Computed values

Calculations on Be₃ZnS₃Te (space group Pm, monoclinic) with PBE0 yield a calculated minimum vertical band gap of 3.244 eV and an optical transition energy (median) of 7.968 eV.
With GW (G0W0 from PBE), we obtain for AgF2H (space group R-3m) (at 8 GPa) a calculated minimum vertical band gap of 3.800 eV.
Calculations on GaBr2 (space group C2/m) (at 1.5 GPa) with GW (G0W0 from r²SCAN) yield a calculated minimum vertical band gap of 4.431 eV and an optical transition energy (median) of 8.926 eV.
With sX-LDA, we obtain for AlAsSiS (space group P3m1, trigonal) a calculated minimum vertical band gap of 2.220 eV.
Calculations on Si3CSe8 (space group C2) with DD-PBE0 yield a calculated minimum vertical band gap of 2.828 eV.
Calculations on caustic soda (NaOH) (space group R3m, rhombohedral) with GW (G0W0 from PBE) yield a calculated minimum vertical band gap of 6.431 eV.
Calculations on Na₂LiCoH₆ (sodium lithium cobalt hydride) (space group P3̄m1, trigonal) with r²SCANh yield a calculated minimum vertical band gap of 3.593 eV.
Calculations on alpha-nitrogen (N) with GW (G0W0 from HSE06) yield a calculated minimum vertical band gap of 14.23 eV. Experiment gives N2 (Pa-3) an optical gap of 8.5 eV (film, 6 K, VUV absorption).